First-principles data

| formula | space group | case | method | remark | computed minimum direct band gap [eV] | experiment |
|---|---|---|---|---|---|---|
| In2PAs | P213 | (001) surface, 11.1 Å film | TPSS | - | 0.621 | - |
| ordered W0.5Mo0.5N(11-20) slab | P3m1, no. 156 | 5.8 Å slab | DFT (PBE) | doubtful: the gap is so narrow that the bands may be crossed or inverted | 0.115 | - |
| ZnSiO3 (zinc metasilicate) | C2/m, no. 12 | (100)-oriented surface, 11.8 Å slab | HSE06@PBE | - | 3.078 | - |
| GeSi2N4(010) slab | P21/m, no. 11 | 7.4 Å slab | DFT (PBE) | - | 1.015 | - |
| niningerite (magnesium monosulfide) | - | - | HSE06@PBE | - | 4.890 | - |
| Sc5AlN6(100) slab | C2/m, no. 12 | 6.6 Å slab | HSE06+D3(BJ) | - | 1.538 | - |
| In2GaAlAs4 | Cm | (010) surface, 10.5 Å film | HSE06@PBE | - | 1.407 | - |
| PbHgTe2 | R3m | sheet, 3 layers | PW91 | - | 0.317 | - |
| HfSiC2 | R3m, no. 160 | - | HSE06@PBE | - | 2.126 | - |
| BeCd4Se2Te3 | Cm, no. 8 | - | r2SCAN meta-GGA | - | 1.091 | - |
| NaH | Fm-3m | - | HSE06 hybrid DFT | - | 5.832 | - |
| ScInO3(0001) slab | R-3, no. 148 | 18.9 Å slab | HSE06 hybrid DFT | - | 4.713 | - |
| SnO (tin(II) oxide) | Pmn21, no. 31 | 2D form, 1 layer thick | HSE06@PBE | - | 3.656 | bulk SnO (P4/nmm): smallest direct gap 2.27 eV |
| diamond cubic elemental silicon(001) slab | - | 5.4 Å film with H-terminated surfaces | PW91 | - | 2.034 | bulk Si (Fd-3m): smallest direct gap 3.43 eV (0 K, at zone centre) |
| KLuF4 (potassium lutetium tetrafluoride) | R-3m, no. 166 | - | HSE06@PBE | - | 9.599 | - |
| MgSnO2(010) slab | P21/m, no. 11 | 7.0 Å slab | DFT (PBEsol) | - | 1.718 | - |
| InTaS2Se2 | P21/c | (001) surface, 12.7 Å film | rev-vdW-DF2 | - | 0.457 | - |
| In3Se2S | Cm, no. 8 | - | HSE06@PBE | - | 1.022 | - |
| 2H-AuAlO2 | P63/mmc | - | HSE06@PBE | - | 2.556 | - |
| SnSiO4 | P21/c | (010) surface, 4.6 Å film | RPBE+D3 | - | 2.267 | - |
| Ga2SeS | Cm | sheet, 4 layers | PBE0@PBE | - | 2.760 | - |
| RbLuOS(11-20) slab | R3m, no. 160 | 3.7 Å slab | HSE06@PBE | - | 3.822 | - |
| MoSTe | R3m, no. 160 | 2D form, 2-layer stack | PBE+D3(BJ) | doubtful: the gap is so narrow that the bands may be crossed or inverted | 0.475 | - |
| Na3AsSe4 | P-421c | - | DFT-LDA | - | 0.356 | - |
| rhombohedral tetraaluminium tricarbide(11-20) slab | - | 8.3 Å slab | HSEsol | - | 1.900 | - |
| CdSnS2 | R3m, no. 160 | - | rev-vdW-DF2 | - | 0.901 | - |
| WSTe | P63mc, no. 186 | 2D form, 2-layer stack | PBE+D3(BJ) | doubtful: the gap is so narrow that the bands may be crossed or inverted | 0.550 | - |
| beta-Ge3N4 | P63/m | - | HSE06@PBE | - | 3.282 | - |
| Ag2GeS3 | Cmc21, no. 36 | - | PBEsol+D3(BJ) | - | 0.720 | smallest direct gap 2.13 eV (powder, UV-vis diffuse reflectance) |
| ZnO | P42/mnm | (110) surface, 5.9 Å film | HSE06@PBE | - | 3.248 | bulk ZnO (adamantine, P63mc): band gap 3.3 eV (300 K) |
| ordered Hg0.5Zn0.5S(11-20) slab | R3m, no. 160 | 6.0 Å slab | HSE06@PBE | - | 2.437 | - |
| cubic VFeSb | - | - | DFT-LDA | - | 0.876 | - |